Simulation summary

In experiments on LiBr (Fm-3m), the Poisson's ratio is 0.267 (single crystal, 300 K) and the Debye temperature is 245 K. In experiments on LiBr (NaCl structure, Fm-3m), the transverse speed of sound is 2.072 km/s (polycrystal, derived from elastic constants and density, VRH average). In experiments on LiBr (rock salt, Fm-3m), the longitudinal speed of sound is 3.624 km/s (295 K, Hill average of single-crystal elastic constants, ultrasonic pulse). We ran DFT-PBEsol on wurtzite lithium bromide (P6_3mc, #186) and found that its elastic constant C33 is 29.09 GPa, its elastic constant C44 is 6.13 GPa, its Poisson's ratio (Hill average) is 0.367, its longitudinal speed of sound in a polycrystal is 3.134 km/s, its transverse speed of sound in a polycrystal is 1.435 km/s and its elastic Debye temperature is 165.8 K.